DFT results

At the DFT (PBE) level, Ge3C [No. 10] (+1.2% biaxial strain in the (001) plane) shows a volume per atom of 18.6 Å^3/atom. According to DFT (LDA), GaInZn3O6 [No. 160] (+3% uniaxial strain along [0001], other dimensions held) has a CBM effective mass of 0.14 m₀. Experimentally, unstrained GaInZn3O6 (R-3m) has an electron mass of 0.2 m_e (Seebeck coefficient against carrier density).